DFT results

HSE06 gives a Br substitutional on Cl (BrCl) in tetragonal rubidium manganese mercury chloride (Rb₂MnHgCl₆) [I4/mmm] (site fraction 1/18) (remark: not the ground state) a theoretical widest gap in the density of states around E_F of 1.559 eV, a theoretical HOMO-LUMO energy gap ΔE_HL of 1.559 eV, a total spin magnetic moment of the cell of 15 μB and a max. atomic spin moment m_s of 4.584 μB.
SevenNet-0 (machine-learned potential) gives a vanadium substitutional on Mo (site 1 of 3) in trigonal SnMo₃S₇Te [P3m1] (site fraction 1/9) (remark: doubtful: it includes the strain energy of another functional's geometry) a substitution energy of 0.35 eV.
r2SCAN gives Zr substituting for V in Sc2VRh5B2 [P4/mbm] (1 in 4) (remark: doubtful) a substitution energy of -0.75 eV.
PBEsol+U predicts that a neutral W vacancy (VW) (site 2 of 2) in rhombohedral manganese tungsten oxide (Mn₃WO₆) [R3̄] (supercell size: 40 atoms) (remark: not the ground state) has a theoretical widest gap in the density of states around E_F of 0.232 eV and a theoretical HOMO-LUMO energy gap ΔE_HL of 0.232 eV.
TM predicts that CaMn2Bi2 [P-3m1] has a max. atomic spin moment m_s of 4.092 μB. In experiments on CaMn2Bi2 (P-3m1), the ordered moment is 3.85 μB (trigonal CaAl2Si2-type, for Mn, neutron diffraction).
PET-MAD-S 1.6 (machine-learned potential) predicts that rhombohedral Pt-Ag-Bi compound PtAgBi₆ [R3̄] (remark: doubtful: it relaxed to a cell whose proportions differ from the given one's by over 8%) has an elastic modulus C44 of 19.17 GPa, a Poisson's ratio (Voigt–Reuss–Hill average) of 0.391, a v_L (polycrystal) of 2.456 km/s, a v_t (polycrystal) of 1.038 km/s and a Debye temperature Θ_D from the average sound velocity of 113.2 K.
PBEsol predicts that LiTaNb2O8 [P-1] has a polycrystalline shear modulus in the Voigt-Reuss-Hill approximation of 60.79 GPa, a Young's modulus (Voigt–Reuss–Hill average) of 153.5 GPa, a max. Γ phonon freq. (computed cell) of 895.9 cm^-1, a ΔE_mix vs. P21/c LiNb₃O₈ and P21/c LiTa₃O₈ of -0.223 meV per atom, a Poisson's ratio (Voigt–Reuss–Hill average) of 0.263 and a v_L (polycrystal) of 5.567 km/s.
PBEsol gives orthorhombic molybdenum digermanide [Pnma] a density of states within about 0.4 eV of the Fermi energy of 0.157 states/eV per atom.
LDA gives a (001)-oriented film of molybdenum disilicide (t ≈ 8 Å, outermost Si atoms replaced with Al) a workfunction of 3.51 eV.
HISS+SOC gives the (001) surface plane of cubic ReSeTe [F4̄3m] (film thickness 15.3 Å) a theoretical band gap E_g of 0.00 eV.
PET-OMAD-S (machine-learned potential) gives orthorhombic TiZrAs₂Se₂ [Imm2] an atomic volume of 18.8 Å^3/atom.
r2SCAN predicts that a neutral O vacancy (site 2 of 3) in VIrO5 [C2/c] (28-atom cell) has a density of states within about 0.4 eV of the Fermi energy of 0.408 states/eV per atom.